Calculations on Al2Ga2BP5 (R3m, No. 160) with HSE06 (remark: doubtful: it includes the strain energy of another functional's geometry) yield an enthalpy of formation of -0.4 eV per atom. With HSE06, we obtain for TlAsF6 (R-3, No. 148) ((11-20) plane strained biaxially by +3%) a calculated bandgap of 6.3 eV. Calculations on Al3AgFeMn (I4/mmm, No. 139) with PBEsol yield a cell length a of 4.025 Å, a unit-cell edge length c of 19.65 Å, a ρ_calc of 6.251 g cm⁻³ and an average distance from each atom to its closest neighbor of 2.538 Å. With PBEsol, we obtain for AlGa5P2As4 (R3, No. 146) ([1-100] axis strained uniaxially by +1.2%) an energy relative to the unstrained structure of 1.147 meV/atom and an axial stress under uniaxial loading (tensile positive) of 1.396 GPa. Calculations on Li3GaI4 (I4/mmm) with LDA yield an incompressibility of 25 GPa. With PET-OMAD-S (machine-learned potential), we obtain for chalcopyrite CuBSe2 (I-42d) a second-order elastic constant C44 of 62.51 GPa, a maximum zone-centre vibrational frequency of the computational cell of 574.5 1/cm, a VRH Poisson's ratio of 0.280, a polycrystalline longitudinal sound velocity of 5.271 km/s, a transverse sound velocity v_t of the polycrystalline aggregate of 2.914 km/s and a Debye temperature Θ_D from the average sound velocity of 379.4 K. Calculations on Ga2Ta3 (P4/mbm, No. 127) with LDA yield a cell volume per atom of 16 Å3/atom. With LDA, we obtain for LaCu2Sn3 (P6/mmm) (on the lattice of LaCu2Ga3) (remark: without LO-TO splitting) an ω_max(Γ) of 341 1/cm. With LDA, we obtain for Y2Ba2O5 (C2/m, No. 12) a hole effective mass (harmonic mean over directions) of 1.317 mₑ. Experiment gives Ga3P2Sb (alloy, F-43m) a highest zone-centre phonon of 335 cm⁻¹ (film, Raman scattering). With r²SCAN, we obtain for Ga3P2Sb (P-4m2, No. 115) (constrained to the Al3P2Sb lattice) (remark: without LO-TO splitting) an ω_max(Γ) of 357 1/cm. Calculations on Al2PtTi (P4/mmm, No. 123) with PBEsol+DMFT yield a largest persistent d-electron local moment in the paramagnet of 0.160 Bohr magnetons, a largest equal-time local magnetic moment of any d shell of 1.630 Bohr magnetons and a quasiparticle mass enhancement factor m*/m_b of 1.134. Calculations on TlAgGeF6 (P312, No. 149) ((0001) plane strained biaxially by -1.5%) with PBEsol yield a cell volume per atom of 18 Å3/atom. With PET-OMat-S (machine-learned potential), we obtain for AlB2P3 (P3m1) (-0.75% uniaxial strain along [0001]) an energy relative to the unstrained structure of 0.695 meV/atom and an axial stress under uniaxial loading (tensile positive) of -2.023 GPa. With PBEsol, we obtain for D1a Ni4W ([100] axis strained uniaxially by -2%) a lowest optical phonon frequency at Γ (imaginary shown as negative) of 181.7 1/cm. Calculations on PdK2H6 (Fm-3m, No. 225) with PBEsol yield a total (electronic + ionic) dielectric constant of 6. With SG4, we obtain for Al2PbS4 (I422, No. 97) a conduction-band effective mass of 0.26 mₑ. Calculations on ScBiSbInO6 (R3) (at 4 GPa) with SevenNet-0 (machine-learned potential) yield a cell volume per atom of 14 Å3/atom. With r2SCAN+rVV10, we obtain for ZnRh2Ti (P4/mmm, No. 123) a density of electronic states g(E) within roughly 0.2 eV on either side of the Fermi level of 0.266 states/eV per atom and an average electron speed at the Fermi level of 2.831 10⁵ m/s. With r²SCAN, we obtain for SnCuSr (P6_3/mmc, No. 194) (remark: without LO-TO splitting) an ω_max(Γ) of 203 1/cm. With PET-OMat-S (machine-learned potential), we obtain for SnInAg (Cm, No. 8) an enthalpy of formation of 0.0 eV per atom. Calculations on Tl3H2Br (Immm, No. 71) (under 1.5 GPa) with r²SCAN (remark: without LO-TO splitting) yield an ω_max(Γ) of 790 1/cm. Calculations on Sc6O (P-31m, No. 162) (under 1 GPa) with r²SCAN (remark: without LO-TO splitting) yield an ω_max(Γ) of 368 1/cm. With r²SCAN, we obtain for Ti3Ge (I4/mmm, No. 139) an intrinsic resistivity at 300 K of 49 μΩ-cm. Calculations on Cu2HgGeSe2Te2 (Fmm2) (+1.6% biaxial strain in the (010) plane, other dimensions held) with r²SCAN yield a density of electronic states g(E) within roughly 0.2 eV on either side of the Fermi level of 0.097 states/eV per atom, an energy relative to the unstrained structure of 5.137 meV/atom and an average in-plane stress (tensile positive) of 1.902 GPa. With LDA, we obtain for ScAlN2 (Pmmm) a cell volume per atom of 10 Å3/atom. Calculations on CuCd2GaS4 (I-4) with PBEsol yield a calculated bandgap of 0.6 eV. With r2SCANh, we obtain for AgYSe2 (C2, No. 5) a calculated E_g (direct) of 2.962 eV. Calculations on Rb4HCl2Br (P2/m, No. 10) with r²SCAN yield a ρ_calc of 2.836 g cm⁻³, an average distance from each atom to its closest neighbor of 3.268 Å, a cell length a of 8.089 Å, a lattice constant b of 4.673 Å, a unit-cell edge length c of 8.106 Å and an interaxial angle β in the conventional cell of 109.4 degrees. With PBEsol+SOC, we obtain for ordered ScTe0.5Se0.5 (R-3m, No. 166) a calculated bandgap of 0.0 eV. With OFR2, we obtain for Hf2SiGe (Pmn21) an enthalpy of formation of -0.7 eV per atom. With r²SCAN, we obtain for NiSc3 (Immm, No. 71) a cell length a of 3.328 Å, a lattice constant b of 4.840 Å, a unit-cell edge length c of 9.948 Å, a ρ_calc of 4.012 g cm⁻³, an average distance from each atom to its closest neighbor of 2.679 Å and an avg. distance from Ni to its 8 NNs of 2.765 Å. Calculations on ordered MgMnSi0.75Ge0.25 (I4mm, No. 107) ([110] axis strained uniaxially by +1.5%) with r²SCAN (remark: not the ground state; doubtful: the cells may be in different spin or electronic states, so their differences needn't come from the stated change; without LO-TO splitting) yield an ω_max(Γ) of 339 1/cm.